With MACE-MPA-0 (machine-learned potential), we obtain for HfSn2 (space group Cmcm) (-1.5% biaxial strain in the (001) plane) a volume of 22.3 Å^3/atom.

With PET-OMAD-S (machine-learned potential), we obtain for KIn₂ (space group Imma) a volume of 30.6 Å^3/atom.

Calculations on B₅N₂As₃ (space group Imm2) with PBEsol yield a volume of 10.1 Å^3/atom.

With MACE-MPA-0 (machine-learned potential), we obtain for Fe₃PtNi₂ (space group Cmmm) a volume of 12.3 Å^3/atom.

With PBEsol, we obtain for Li2TiF6 (space group P-31m) a volume of 10.1 Å^3/atom. Experimentally, Li2TiF6 (P42/mnm) has a volume of 10.64 Å³/atom (diffraction).

Calculations on Ta2CN (space group Cmc21) with r²SCAN yield a volume of 11.1 Å^3/atom.

With SevenNet-l3i5 (machine-learned potential), we obtain for LaSeCl (space group Pnma) a volume of 25.6 Å^3/atom.

With MACE-MPA-0 (machine-learned potential), we obtain for YScNi₂Al₄ (space group Amm2) a volume of 16.8 Å^3/atom.

With r2SCAN+SOC, we obtain for Ti3Sn (space group Pm-3m) (-0.8% biaxial strain in the (001) plane) a volume of 17.9 Å^3/atom.

With HSE06, we obtain for Zr₅Zn (space group P4/mmm) a volume of 21.9 Å^3/atom.

With PET-OMat-S+D3(BJ) (machine-learned potential), we obtain for CuGa₃P₂Te₂ (space group P4̄m2) a volume of 23.3 Å^3/atom.

Calculations on Tl₄SbAsBi₂ (space group I4̄) with r²SCAN yield a volume of 37.4 Å^3/atom.

With PBEsol, we obtain for W₂V₂Ge₃Si₅ (space group P4mm) a volume of 13.5 Å^3/atom.

Calculations on Cu₃AsTe₄ (space group I4̄2m) (ε_[100] = +2%, uniaxial) with r²SCAN yield a volume of 26.6 Å^3/atom.

With HSEsol, we obtain for NbIrCo₂ (space group P4/mmm) ((110) in-plane biaxial strain of +1.6%) a volume of 12.7 Å^3/atom.

Calculations on Ruddlesden-Popper dibarium stannate (space group I4/mmm) (ε_[100] = +1.5%, uniaxial) with PET-MAD-S 1.6 (machine-learned potential) yield a volume of 16.6 Å^3/atom. When unstrained Ba2SnO4 (I4/mmm) is measured, the volume is 16.17 Å³/atom (diffraction).

With PBEsol, we obtain for W₂Al (space group I4/mcm) a volume of 15.1 Å^3/atom.

With PBEsol, we obtain for Mg₂PbS₃ (space group P3̄m1) a volume of 20.1 Å^3/atom.

Calculations on La₄In₂O (space group I4/mmm) with SevenNet-0 (machine-learned potential) yield a volume of 30.3 Å^3/atom.

Calculations on Rb5AuI4 (space group I4/mmm) (+1% biaxial strain in the (001) plane) with optPBE-vdW yield a volume of 50.6 Å^3/atom.

Calculations on molybdenum diphosphide (space group Cmc2₁) ((100) in-plane biaxial strain of -1%) with HSE06 yield a volume of 14.2 Å^3/atom.

With PBEsol+U, we obtain for Zn2ScAl3O8 (space group R-3m) a volume of 9.8 Å^3/atom.

Calculations on Ti₂AuC (space group R3m) with rev-vdW-DF2 yield a volume of 13.8 Å^3/atom.

With PET-OMAD-S (machine-learned potential), we obtain for TaMo (space group Cmmm) a volume of 16.4 Å^3/atom.